[DFT-r2SCAN] (10-11)-oriented SrZn2F6 surface [P-31m], top layer F, then F and Zn: surface energy γ = 0.52 J m-2
[DFT-HSE06] Ca5Si2N6 [C2/m], silicon on the nitrogen site (SiN), Wyckoff position 4i (0.39, 0, 0.58): ε(3+/0) − E_v = 0.89 eV, E_c − ε(3+/0) = 2.83 eV, ε(0/−) − E_v = 1.64 eV, E_c − ε(0/−) = 2.08 eV
[r2SCAN with HSE06 band edges] ZnAlAsSe [R3m], dysprosium atom occupying a zinc lattice site (DyZn) (remark: 4f levels left out): ε(+/−) − E_v = 2.22 eV, E_c − ε(+/−) = 0.20 eV
[r2SCAN with HSE06 band edges] Al2CS [I-42d]: p-type doping limit above the VBM = 1.15 eV, n-type doping limit below the CBM = -0.78 eV
[DFT-HSE06] hafnon (hafnium orthosilicate), oxygen–hafnium divacancy (VO–VHf) (remark: the host may rearrange around v_Hf–v_O(+2)): E_b (v_Hf^0 + v_O^2+ -> (v_Hf–v_O)^2+, positive = bound) = 1.82 eV
[r2SCAN+rVV10 with HSE06 band edges] AgMgGaSe3 [Cm], Tb on Ag's site (remark: further charges may be stable; 4f levels left out): ε(2+/0) − E_v = 1.06 eV, E_c − ε(2+/0) = 0.24 eV
[DFT-r2SCAN] Lu2Si2O7 [P43212], (100) surface, ending in O (out of LuSiO2) over half a plane of O, half a plane of O and LuSiO: surface energy γ = 1.82 J m-2
[r2SCAN with HSE06 band edges] Bi7Ta3O18 [P1], chlorine atom occupying an oxygen lattice site (ClO), Wyck. 1a, frac. coords. 0.12 0.51 0.43: PL band width W(300 K) for hole capture by the 0 state = 0.65 eV
[DFT-r2SCAN] wurtzite aluminum nitride, yttrium-germanium pair (YAl–GeAl): metastable ε(+/0) − E_v = 4.19 eV
[r2SCAN+rVV10] (101)-oriented Sc4GeTe4 surface [C2/m], top layer Sc4GeTe4, then Sc4GeTe4: WF = 4.64 eV
[r2SCAN+rVV10] CsCuUTe3 [Cmcm]: calculated smallest valence-to-conduction band separation at the same k-point = 0.58 eV, calculated E_gap with SO coupling = 0.44 eV
[DFT-HSE06] sinoite (disilicon dinitride oxide), phosphorus-boron pair (PSi–BSi) (remark: some electrons of B_Si–P_Si(-4) may be the host's own; B_Si–P_Si(-4) may not be converged; the host may rearrange around B_Si–P_Si(-4); some electrons of P_Si(-3) may be the host's own): E_b (B_Si^- + P_Si^3- -> (B_Si–P_Si)^4-, positive = bound) = -1.16 eV
[r2SCAN+rVV10 with HSE06 band edges] ordered Mg0.4Cd0.6Se [I-4m2], magnesium on the cadmium site (MgCd), 2a (0, 0, 0), allowed μ_i giving the lowest defect ΔH_f: ΔE_f(q = 0) with the Fermi energy at the VBM = 0.01 eV
[DFT-r2SCAN] (100)-oriented Tb2RuB6 surface [Pbam], top layer Tb (out of TbB), then B and TbB: WF = 3.06 eV
[DFT-r2SCAN] diamond cubic silicon [Fd-3m], fluorine-carbon pair (F_i–C_i) (remark: at or just beyond a band edge in HSE06): ε(2+/0) − E_v = -0.28 eV
[DFT-r2SCAN] Ca8In3 [P-1], (100) surface, ending in Ca over Ca and Ca2In2: displacement of surface calcium atoms away from the middle of the slab = -0.20 Å
[r2SCAN+rVV10] zinc tungstate [C2/c], neutral missing tungsten atom (VW), tungsten-rich environment: energy of formation = 12.83 eV
[DFT-r2SCAN] holmium nickelate [Pnma]: V/N = 10.4 Å3/atom; vs experimental value: volume 10.60 Å³/atom (diffraction)
[r2SCAN with HSE06 band edges] Dy2OS2 [Pnma], fluorine atom occupying an oxygen lattice site (FO) (remark: further charges may be stable): number of unpaired electrons per defect of charge +1 = 0.00, number of unpaired electrons per defect of charge 0 = 1
[r2SCAN+rVV10] NaP15 [P-1], (1-10) surface, ending in half a plane of P over 2 P, 2 P, P, half a plane of P and 2 P, from the bulk band edges: ionization potential (IP) = 5.92 eV
[DFT-r2SCAN] (110)-oriented beta-Mn-type Mo3Al2C surface, top layer 2 Mo, then 2 Al: surface energy γ = 2.23 J m-2
[DFT-r2SCAN] triiron phosphide [I-4], neutral missing iron atom (VFe), Wyckoff position 8g (0.01, 0.14, 0.25), Fe-rich limit: energy of formation = 0.84 eV
[DFT-HSE06] (331)-oriented half-Heusler HfIrSb surface [F-43m], top layer Hf, then Ir, from the bulk band edges: electron affinity (EA) = 2.22 eV
[DD-RSH-CAM] Ba4Nb2TeO12 [R3m], Nb on Te's site: ε(+/−) − E_v = 1.80 eV, E_c − ε(+/−) = 3.87 eV
[r2SCAN with HSE06 band edges] Rb2NaAl6F21 [C2], Nd on Na's site, in the growth that favours it most (remark: further charges may be stable; By its imaginary polar vibration the perfect crystal would distort at 0 K, and these numbers are for the undistorted form): formation energy (E_F = E_g/2) = -2.62 eV
[PBE0] baddeleyite-type hafnia, tungsten-carbon pair (WHf–CO) (remark: C_O–W_Hf can rearrange into a lower defect): E_b (C_O^+ + W_Hf^+ -> (C_O–W_Hf)^2+, positive = bound) = 1.76 eV, E_b (C_O^- + W_Hf^+ -> (C_O–W_Hf)^0, positive = bound) = 3.24 eV, E_b (C_O^2- + W_Hf^+ -> (C_O–W_Hf)^-, positive = bound) = 2.01 eV, E_b (C_O^2- + W_Hf^0 -> (C_O–W_Hf)^2-, positive = bound) = 0.47 eV, E_b (C_O^2- + W_Hf^- -> (C_O–W_Hf)^3-, positive = bound) = -0.19 eV
[DFT-r2SCAN] Ba3V1.8Nb0.2O8 [R-3m], random mixed crystal: mixing energy = 1.6 meV/atom, regular-solution interaction parameter = 0.115 eV per shared site, theoretical density = 5.18 g/cm^3, relative volume deviation from Vegard's law = 0.0 %
[DFT-r2SCAN] (010)-oriented ScCoGa2 surface [Cmcm], top layer Sc, then 2 Ga: WF = 3.21 eV
[DFT-r2SCAN] ThTi2O6 [C2/c], (110) surface, ending in O over O and ThTiO, from the bulk band edges: ionization potential (IP) = 6.81 eV
[DFT-r2SCAN] (111)-oriented europium hexaboride surface [Pm-3m], top layer 3 B, then Eu: WF = 4.41 eV; vs experimental value: EuB6 (Pm-3m): work function 4.9 eV (thermionic constant term, thermionic emission)
[DFT-r2SCAN] (100)-oriented Ti6ZnBi surface [Pm-3], top layer Ti, then Ti2Zn and, on the other side, top layer Ti2Bi, then Ti: γ_avg = 1.53 J m-2, average isotropic surface stress (positive = tensile) = 1.5 N/m
[r2SCAN+rVV10] Ni5SbSe2 [I4/mmm]: calculated E_g (monolayer) = 0.00 eV